First-principles data

## YIn₃S₆ (space group P2₁/m)
HSE06+D3 results
computed electronic band gap: 2.29 eV

## 3R-gallium selenide
HSE06 results
computed electronic band gap: 1.86 eV
observed: band gap = 2.0 eV

## LiMo₂O₄ (space group Imm2)
HSE06 results
computed electronic band gap: 1.39 eV

## Ba₈Pt₃P (space group R3̄m)
r2SCAN results
computed electronic band gap: 0.00 eV

## orthorhombic lithium gallium selenide
HSE06 results
computed electronic band gap: 3.26 eV
observed: band gap = 3.66 eV (at 80 K, from the optical absorption edge, on a single crystal)

## lithium calcium silicate (space group I4̄2m)
HSE06 results
computed electronic band gap: 7.23 eV

## Y3TaO7 (space group C2221)
DD-RSH-CAM with spin-orbit coupling results
computed electronic band gap: 6.46 eV

## Ga₂GeTe (space group I4̄2d)
HSE06 with spin-orbit coupling results
computed electronic band gap: 0.93 eV

## In4AsP3 (space group I-42m)
G0W0 with spin-orbit coupling results
computed electronic band gap: 1.05 eV

## AgZn2InS4 (space group I-42m)
HSE06 results
computed electronic band gap: 2.18 eV
observed: Ag0.5In0.5ZnS2 (alloy): optical gap = 1.95 eV (solid solution of ZnS and AgInS2)

## K₂Cu₉CdV₆O₂₆ (space group Pm)
r²SCAN+U results
computed electronic band gap: 1.60 eV

## KAlSi₃O₈ (space group P1̄)
HSE06 results
computed electronic band gap: 6.80 eV